* Ge2Sb2SeSTe3 (space group No. 8), at 8 gigapascals: PBEsol cell volume per atom 24.0 Å3/atom
* spinel magnesium orthosilicate: PBE+U cell volume per atom 9.8 Å3/atom; vs experiment: volume = 9.36 Å³/atom (diffraction)
* CoNiCu2 (space group No. 65): PBE cell volume per atom 11.4 Å3/atom
* tantalum diselenide (TaSe2) (space group No. 194): optB88-vdW cell volume per atom 23.1 Å3/atom; vs experiment: volume = 21.58 Å³/atom (diffraction)